Crystal	Space group	Case	observed	Method	Result
YLiSe2	I4_1/amd	-	-	r2SCAN+D4	magnetic moment 0.00 Bohr magnetons per atom
NpB4	P4/mbm	-	-	r²SCAN	maximum local magnetic moment 3.31 μB; saturation magnetisation μ_0M_s 0.00 T; magnitude of the spin polarisation P at the Fermi energy 0.0 %; energy gain of the FM state over the most stable alternative spin configuration -158 meV per magnetic atom
Mg3SiS4Br2	P21	-	-	r²SCAN	magnetic moment 0.00 Bohr magnetons per atom
Co4SrRb3O8	P-4	-	-	r2SCAN+U	crystal density 4.76 g/cc
ZnRh2W	Fm-3m	-	-	r²SCAN	maximum local magnetic moment 0.32 μB; saturation magnetisation μ_0M_s 0.21 T; magnitude of the spin polarisation P at the Fermi energy 24 %; energy gain of the FM state over the most stable alternative spin configuration 1.1 meV per magnetic atom
NiK2As2	I4_1/amd	-	-	PBE	crystal density 3.44 g/cc; formation energy with respect to competing phases 81 meV per atom; cohesive energy (E_coh) 2.83 eV per atom
PuAsTe	P4/nmm	-	-	r2SCAN+rVV10	magnetic moment 0.00 Bohr magnetons per atom
AlBa3Se4F	I4/mcm	-	-	PBE	magnetic moment 0.00 Bohr magnetons per atom
SiO2N	R-3	-	-	r²SCAN	magnetic moment 0.00 Bohr magnetons per atom
AgBiI4	P2/m	-	AgBiI4 (alloy, Fd-3m): smallest direct gap 1.8 eV (film, UV-vis absorption)	HSE06	computed smallest direct gap 2.11 eV
MnRe5B2	Amm2	spin-unpolarized	-	r²SCAN	bulk elastic modulus 379 GPa
CuW3Se6	Cmc21	-	-	r²SCAN	crystal density 8.93 g/cc; formation energy with respect to competing phases 191 meV per atom; cohesive energy (E_coh) 4.66 eV per atom; total density of states (TDOS) at E_F 0.39 per eV per atom
Pb2Zr6Se	P-62m	-	-	r²SCAN	crystal density 8.62 g/cc; formation energy with respect to competing phases 10 meV per atom; cohesive energy (E_coh) 5.27 eV per atom; total density of states (TDOS) at E_F 0.56 per eV per atom
Co3O4	I-4	-	Co3O4 (Fd-3m): volume 9.37 Å³/atom (diffraction)	r2SCAN+U+rVV10	V/N 13.0 Å^3/atom
BeKPO4	Pna2_1	-	-	r2SCAN0	computed band gap E_g 8.35 eV
Li2SiAs2	Cc	-	-	r²SCAN	V/N 19.2 Å^3/atom
FeCoLiF6	P321	-	-	r2SCAN+U	V/N 10.9 Å^3/atom
Mn2O5S	I4_1/amd	double counting: following, kelvin: 600	-	PBEsol+DMFT at 600 K, paramagnetic	paramagnetic DFT+DMFT gap 4.2 eV; largest long-time local moment (z component, paramagnetic DMFT) 4.9 μB; largest single-axis instantaneous local moment from dynamical mean-field theory 4.87 μB
Be5Se3S2	Cmc2_1	-	-	HSE06	ΔE_f -1.03 eV per atom
HgCuPS4	I-4	-	-	r²SCAN	energy release (−ΔE) on reactive uptake of O2 5.07 eV per molecule; first-step gravimetric O2 capacity 6.3 %
kieserite-type CoSO4·H2O	-	-	-	a test of r2SCAN+U+rVV10's magnetic order (no splitting calculated)	mean AM spin splitting at the HSE06 level 0.000 eV
V2O3F	Pc	-	V2O3F (rutile, P42/mnm): density 4.57 g/cm³ (X-ray density, X-ray cell)	PBE+U	crystal density 4.39 g/cc
Gd3NaAs2S2	R-3m	-	-	r2SCAN+rVV10	computed smallest direct gap 0.56 eV
CuYBaS3	Cmcm	-	-	HSE06	V/N 23.2 Å^3/atom